{"compound": "LiH3NCl", "space_group": "P21", "method": "r²SCAN+D3(BJ)", "calculated electronic band gap [eV]": 5.76}
{"compound": "Ba4AsS3", "space_group": "Pm-3m", "method": "PBEsol", "remark": "without LO-TO splitting", "highest optical phonon frequency at Γ [1/cm]": 167}
{"compound": "Au2ZnGeS2Se2", "space_group": "Fmm2", "method": "LDA", "calculated electronic band gap [eV]": 0.00}
{"compound": "rhombohedral BaBiO3", "space_group": "R-3", "system": "-1% uniaxial strain along [0001]", "method": "AM05", "calculated electronic band gap [eV]": 0.37}
{"compound": "Hf5Fe", "space_group": "C2/m", "method": "MACE-MPA-0 (machine-learned potential)", "cell volume per atom [Å³ per atom]": 19.9}
{"compound": "SnCu3O4", "space_group": "Pc", "method": "optPBE-vdW", "net spin moment [μB per atom]": 0.13}
{"compound": "Ba4PBiO", "space_group": "I4mm", "method": "r²SCAN", "average electron effective mass [m_e]": 0.26}
{"compound": "InAlN2", "space_group": "Pca21", "method": "LDA", "harmonic average of the effective mass of holes over crystal directions [m_e]": 0.603}
{"compound": "wurtzite gallium(III) phosphide", "system": "+3.38% shear strain between [1-100] and [11-20]", "method": "DD-r²SCANH", "calculated smallest valence-to-conduction band gap at the same k-point [eV]": 2.072, "experiment": "GaP (P63mc): band gap 2.19 eV (nanostructure, film, 10 K, photoluminescence excitation)"}
{"compound": "HfTiSnS6", "space_group": "P3m1", "method": "HSE06", "remark": "doubtful: it includes the strain energy of another functional's geometry", "formation energy from the elements [eV atom⁻¹]": -1.17}
{"compound": "NbFe2Ni5", "space_group": "I4/mmm", "method": "PET-OMat-S (machine-learned potential)", "cell volume per atom [Å³ per atom]": 11.9}
{"compound": "TiMo2SiN2", "space_group": "P4mm", "method": "PBEsol", "DOS near EF (about ±0.2 eV) [states/eV per atom]": 0.894}
{"compound": "Ge3Si3N8", "space_group": "R3", "method": "PET-OMat-S (machine-learned potential)", "cell volume per atom [Å³ per atom]": 10.7}
{"compound": "GeSnSTe", "space_group": "R3m", "method": "HSE06", "unit-cell edge length a [angstrom]": 4.128, "lattice constant c [angstrom]": 42.94, "crystallographic density Dx [g/cm³]": 5.519, "average nearest-neighbor distance ⟨dNN⟩ [angstrom]": 2.768, "shortest S–X distance (X in the first shell) [angstrom]": 2.724, "first-shell S bond distance (max.) [angstrom]": 3.229}
{"compound": "stannite-type Cu2CdGeTe4", "method": "r²SCAN", "unit-cell edge length a [angstrom]": 6.184, "lattice constant c [angstrom]": 12.00, "crystallographic density Dx [g/cm³]": 5.953, "average nearest-neighbor distance ⟨dNN⟩ [angstrom]": 2.614, "experiment": "a = 6.127 Å (tetragonal, X-ray diffraction), density 6.05 g/cm³ (tetragonal)"}
{"compound": "C6F4I2", "space_group": "P21/c", "system": "+2% biaxial strain in the (001) plane", "method": "rVV10", "average electron effective mass [m_e]": 0.63}
{"compound": "NbSi3C2Ge2", "space_group": "P-4m2", "method": "PBEsol", "cell volume per atom [Å³ per atom]": 14.5}
{"compound": "AlAsS2", "space_group": "P2/c", "method": "OFR2", "cell volume per atom [Å³ per atom]": 19.2}
{"compound": "Ga2AlB2P5", "space_group": "R3m", "system": "R3m order with 43% unlike pairs", "method": "r²SCAN", "cell volume per atom [Å³ per atom]": 16.8}
{"compound": "Ge5Si4C", "space_group": "Imm2", "method": "MACE-MPA-0 (machine-learned potential)", "formation energy from the elements [eV atom⁻¹]": 0.21}
{"compound": "Fe2Cr3O12", "space_group": "P21/c", "method": "r²SCAN", "remark": "not the ground state", "average of the 4 shortest interatomic distances from the Cr site [angstrom]": 1.640}
{"compound": "Cu2HgSiO4", "space_group": "Pmn21", "system": "-2.25% uniaxial strain along [010]", "method": "PBEsol", "energy difference ΔE with respect to the unstrained lattice [meV/atom]": 1.628, "σ_uniaxial (tensile > 0) [GPa]": -1.623}
{"compound": "Sn7Ge4C", "space_group": "P3m1", "method": "r²SCAN", "cell volume per atom [Å³ per atom]": 28.2}
{"compound": "ZrCoNi2Al4", "space_group": "P4/mmm", "method": "PET-OMat-S (machine-learned potential)", "c44 [GPa]": 89.12, "VRH Poisson's ratio": 0.282, "longitudinal acoustic velocity (polycrystalline average) [km s⁻¹]": 6.322, "transverse sound velocity vt of the polycrystalline aggregate [km s⁻¹]": 3.481, "elastic Debye temperature θD [K]": 479.9}
{"compound": "MnPd", "space_group": "P4/mmm", "system": "at 3 GPa", "method": "PBEsol", "remark": "not the ground state", "unit-cell edge length a [angstrom]": 2.879, "crystallographic density Dx [g/cm³]": 9.465, "average nearest-neighbor distance ⟨dNN⟩ [angstrom]": 2.657, "shortest Mn–X distance (X in the first shell) [angstrom]": 2.657, "volume strain εV [%]": -1.823, "experiment": "MnPd (P4/mmm) at ambient pressure: a = 2.877, c = 3.585 Å (diffraction)"}
{"compound": "Au5Al3", "space_group": "Cmmm", "system": "on the lattice of Pt5Al3", "method": "PBEsol", "DOS near EF (about ±0.2 eV) [states/eV per atom]": 0.248}
{"compound": "FePt3Ni2", "space_group": "Cmmm", "method": "AM05", "net spin moment [μB per atom]": 0.94}
{"compound": "Pb4Cd2O4BrCl3", "space_group": "P1", "system": "+1.5% biaxial strain in the (010) plane", "method": "r²SCAN+rVV10", "first-shell O bond distance (max.) [angstrom]": 2.360, "(010) out-of-plane strain [%]": -1.309}
{"compound": "In7Pb5", "space_group": "Pmm2", "system": "+0.75% biaxial strain in the (001) plane", "method": "r²SCAN+SOC", "cell volume per atom [Å³ per atom]": 28.8}
{"compound": "Rb2K2ZnP2", "space_group": "R-3m", "method": "PBEsol", "cell volume per atom [Å³ per atom]": 35.2}
{"compound": "Y8ON", "space_group": "C2", "system": "+3% biaxial strain in the (010) plane, other dimensions held", "method": "AM05", "DOS near EF (about ±0.2 eV) [states/eV per atom]": 1.494}
{"compound": "La2AlLuO6", "space_group": "Pm", "system": "-1% uniaxial strain along [001]", "method": "PET-OMat-S (machine-learned potential)", "cell volume per atom [Å³ per atom]": 16.7}